DFT results

Task: estimate the rVV10 result for Ag2WTe4 [I-42m].
Answer: hole mass (harmonic mean over directions) 0.554 m_e, shear modulus (Hill average) 12.86 GPa, Young's modulus (Hill average) 32.72 GPa, elastic constant C11 51.03 GPa and elastic constant C12 12.26 GPa

Q: What does PBEsol give for SrZn2PtGe [I4mm, tetragonal]?
A: The resistivity at 300 K is 20.0 μΩ cm.

Q: What does PBEsol give for Ag3CuIn2 [Pm, monoclinic] (+1.5% shear, axes [001] and [010]) (remark: without LO-TO splitting)?
A: The highest zone-center phonon frequency is 180 cm⁻¹.

Task: estimate the vdW-DF3-opt1 result for ZrAu2In [Pmmm].
Answer: density of states within about 0.2 eV of the Fermi level 0.637 states/eV per atom

Task: estimate the PBEsol result for Ga7P5As2 [R3m].
Answer: volume 20.8 Å³ per atom

Measurements on unstrained MoRh (phase not stated) find a band gap of 0 eV (a metal, no gap).
Task: estimate the PBEsol result for MoRh [Cmmm, orthorhombic] (in the VRh lattice).
Answer: calculated band gap 0.00 eV

Q: What does LDA give for Sc2S2Se [R-3m, rhombohedral]?
A: The lowest optical phonon at the zone centre (negative if imaginary) is 88.03 cm⁻¹.

Task: estimate the LDA result for HfPd5 [Cmmm, orthorhombic].
Answer: volume 14.8 Å³ per atom

Task: estimate the HSE06 result for B3P2Sb [Imm2] (+2.4% uniaxial strain along [100]).
Answer: calculated band gap 1.21 eV

Experimentally, MnSb2O6 (P-31m) has a saturation moment per atom of 0.5444 μB (powder, in a saturating field, 2.4 K, pulsed-field magnetisation up to 25 T).
Task: estimate the LDA result for MnSb2O6 [P-31m].
Answer: net magnetic moment 0.55 μB per atom

Q: What does PET-MAD-S 1.6+D3(BJ) (machine-learned potential) give for CdZn3Hg2S5Se [Cm] (+2.4% biaxial strain in the (001) plane)?
A: The energy relative to the unstrained cell is 8.737 meV/atom and the mean in-plane stress, positive in tension is 2.545 GPa.

Q: What does HSE06 give for Ir2Co4AlGa5 [I4/mmm, tetragonal]?
A: The net magnetic moment is 0.35 μB per atom.